Ti2Ge3 [Immm, No. 71] | r²SCAN | D_calc: 6.33 g/cc | energy relative to the most stable decomposition products: 132 meV atom⁻¹ | cohesive energy: 4.60 eV/atom | density of states at the Fermi level: 0.24 per eV per atom
Sc5AsTe5 [C2/m, No. 12] | r2SCAN+rVV10 | bulk modulus K: 61 GPa
Ba3SbN [Pnma, No. 62] | HSE06 | calculated E_gap: 0.6 eV
Ni7Si3 [C2/m, No. 12] | r²SCAN | formation enthalpy: -0.5 eV/atom
CaHPO4 [P1] | HSE06 | calculated smallest valence-to-conduction band separation at the same k-point: 7.38 eV
ZnGa2GeN4 [Pmn2_1, No. 31] | r2SCAN+rVV10 | D_calc: 6.14 g/cc | energy relative to the most stable decomposition products: -2 meV atom⁻¹ | cohesive energy: 4.43 eV/atom
Cu2CdSiTe2S2 (001) [Fmm2, No. 42] | r2SCAN+rVV10 (remark: may be polar) | surface energy γ: 0.8 J m-2
Pb6GeO8 [F-43m, No. 216] | r2SCAN+rVV10 | calculated E_gap: 2.5 eV
rubidium magnesium trichloride [P6_3/mmc, No. 194] | a hybrid's calculation of manganese's light (HSE06 ΔSCF on r2SCAN+U's structure, scaled to measurement) | Mn²⁺ photoluminescence (PL) energy: 1.983 eV
elemental magnesium (321) [P4_132, No. 213] | r2SCAN+rVV10 | surface energy γ: 0.8 J m-2 [experiment: Mg (P63/mmc): mean surface energy 0.79 J/m²]
BaGeN2 [Cmce] | r²SCAN | shear modulus of elasticity: 28 GPa | Young's modulus (Y): 77 GPa
Zn5Te4S [Imm2, No. 44] | DD-r2SCANH with spin-orbit coupling | DD-r²SCANH direct–fundamental gap difference Eg,dir − Eg: 0.00 eV
LiVMoO6 [Cm] | HSE06 | mean atomic volume: 12 A^3/atom
1T-zirconium(IV) telluride | rev-vdW-DF2 | mean atomic volume: 30 A^3/atom
C49-titanium disilicide, dilute limit of Ir doping | r²SCAN | dilute heat of solution of Ir: -0.54 eV | enthalpy of dissolution per Ir atom at saturation: 1.15 eV | Ir impurity relaxation volume Ω_rel: 2.6 Å^3
Pd5Cd2Tl [I4/mmm, No. 139] | r²SCAN | shear modulus of elasticity: 42 GPa | Young's modulus (Y): 115 GPa
SnSi2O6 [C2/c, No. 15], point defect F_i | r2SCAN, against HSE06's band edges | acceptor level position above Ev: 2.65 eV | trap depth of the deepest defect level, relative to the nearest band edge: 2.61 eV
Ag16In8B8OS31 [P1, No. 1] | HSE06 | mean atomic volume: 20 A^3/atom
BiSbTe [Pnma, No. 62] | r2SCAN+rVV10 | formation enthalpy: -0.1 eV/atom
Sc2CuGa8 [P4/mmm, No. 123] | r²SCAN | D_calc: 6.42 g/cc | energy relative to the most stable decomposition products: 18 meV atom⁻¹ | cohesive energy: 3.53 eV/atom | density of states at the Fermi level: 0.34 per eV per atom
YHf3N4 [P63/mmc] | PBEsol | magnetization M: 0.0 μB/atom
ScNi3As2 [C2/m] | LDA | shear modulus of elasticity: 64 GPa | Young's modulus (Y): 171 GPa
Li2BaSnS4 [I-42m] | r²SCAN | calculated E_gap: 2.9 eV [experiment: band gap 3.07 eV (powder)]
hexagonal Mg2Ni [P6222] | r²SCAN | D_calc: 3.55 g/cc | energy relative to the most stable decomposition products: -31 meV atom⁻¹ | cohesive energy: 2.81 eV/atom | density of states at the Fermi level: 0.47 per eV per atom [experiment: density 3.46 g/cm³ (Mg2Ni type)]